First-principles data

As measured, PbF2 (Fm-3m) has a band gap of 5.0 eV (CaF2 type, approximate). GW (G₀W₀@PBE) predicts that PbF2 (Fm-3m) has a calculated direct band gap of 6.564 eV.

r2SCAN+D3(BJ) predicts that In₂SeS (P6̄m2, hexagonal) (+2% isotropic strain within the (0001) plane) has a calculated direct band gap of 0.632 eV.

GGA-PBEsol predicts that SnTiPb₂O₆ (P4/mmm, tetragonal) has a calculated direct band gap of 2.284 eV.

HSE06@PBE predicts that KH₃F₄ (R3̄c, rhombohedral) (+4.5% strain along [11̄00], no Poisson relaxation) has a calculated direct band gap of 9.414 eV.

PW91 gives Pb2HgSeTe2 (P3m1) a calculated direct band gap of 0.673 eV.

DFT-LDA gives 2H-CuInO2 (P63/mmc) a calculated direct band gap of 0.536 eV.

In experiments on SiO2 (P42/mnm), the optical gap is 8.75 eV (single crystal, 290 K, optical absorption threshold). GGA-PBEsol gives orthorhombic tridymite (SiO₂) (C222₁, orthorhombic) a calculated direct band gap of 5.444 eV.

GGA-PBE predicts that a sheet of W2S3Se has a calculated direct band gap of 1.850 eV.

GGA-PBE predicts that a freestanding sheet of GaIn₃Se₃S (-1.2% in-plane biaxial strain) has a calculated direct band gap of 1.933 eV.

rev-vdW-DF2 gives In₂SrSbP (P6₃mc, hexagonal) (+1.5% strain along [0001], no Poisson relaxation) (remark: doubtful: the gap is so narrow that the bands may be crossed or inverted) a calculated direct band gap of 0.274 eV.

DFT-LDA predicts that Ge5SiN8 (R-3m) (+3% biaxial strain in the (0001) plane) has a calculated direct band gap of 1.345 eV.

GGA-PBEsol gives Y6InAlN8 (C2/m) (-0.75% uniaxial strain along [100]) a calculated direct band gap of 0.848 eV.

GW (G₀W₀@PBE) gives AlBNP (P3m1, trigonal) a calculated direct band gap of 2.260 eV.

In the lab, LiI (Fm-3m) shows a band gap of 6.0 eV. GGA-PBE predicts that LiI (Fm3̄m, cubic) has a calculated direct band gap of 4.256 eV.

PBE0 predicts that MoWSi₄ (P2, monoclinic) (remark: doubtful: the step to a band edge, which was taken from another method's bands, may not hold here) has a calculated direct band gap of 1.732 eV.

HSE06@PBE gives monoclinic Na₂CO₃ a calculated direct band gap of 5.955 eV.

r²SCAN predicts that CdPbSeTe (R3m, rhombohedral) (-3% uniaxial strain parallel to [112̄0]) has a calculated direct band gap of 1.249 eV.

GGA-PBE gives AlYO₃ (R3̄c, rhombohedral) (at 2 GPa) a calculated direct band gap of 5.180 eV.

In experiments on Cd0.75Hg0.25Te (alloy, F-43m), the optical gap is 1.03 eV (film, electrodeposited, annealed at 300 C, optical absorption). SCAN predicts that Cd3HgTe4 (P-43m) has a calculated direct band gap of 0.463 eV.

GGA-PBE gives Ba3AlPO7 (P63mc) a calculated direct band gap of 3.384 eV.

GGA-PBE predicts that Hf₂MgO₅ (Cmcm, orthorhombic) has a calculated direct band gap of 4.991 eV.

HSE06@PBE predicts that a freestanding sheet of Ga₄Te₂SeS (-1.2% in-plane biaxial strain) has a calculated direct band gap of 2.262 eV.

PBE0 predicts that WMo₃Se₈ (Pmm2, orthorhombic) (+0.75% isotropic strain within the (010) plane) has a calculated direct band gap of 2.327 eV.

GW (G₀W₀@PBE) predicts that Al₃Sb₂As (P3m1, trigonal) has a calculated direct band gap of 0.802 eV.

r²SCAN predicts that AlInPAs (R3m, rhombohedral) (+3% isotropic strain within the (0001) plane) has a calculated direct band gap of 1.177 eV.

PBE0 gives AlGaIn₄Sb₆ (P3m1, trigonal) a calculated direct band gap of 0.745 eV.

HSE predicts that Cd2BeS2Se (P3m1) has a calculated direct band gap of 1.846 eV.

Experiment gives MgGeN2 (Pna21) a band gap of 4.28 eV (film, optical transmittance). GGA-PBEsol predicts that orthorhombic MgGeN2 (Pna21) has a calculated direct band gap of 2.764 eV.

AM05 predicts that Ti₂ZrHfO₈ (Pmm2, orthorhombic) (+2.4% uniaxial strain parallel to [001]) has a calculated direct band gap of 2.229 eV.

GGA-PBE gives a sheet of GeS (+2.4% uniaxial strain in its plane, at right angles to a shortest lattice vector, other dimensions held) a calculated direct band gap of 1.639 eV.

GGA-PBE predicts that Al₂Ga₄P₅As (Cm, monoclinic) has a calculated direct band gap of 1.398 eV.

GGA-PBE predicts that AlYSc₂N₄ (Cm, monoclinic) (constrained to the Sc₂InAlN₄ lattice) has a calculated direct band gap of 1.259 eV.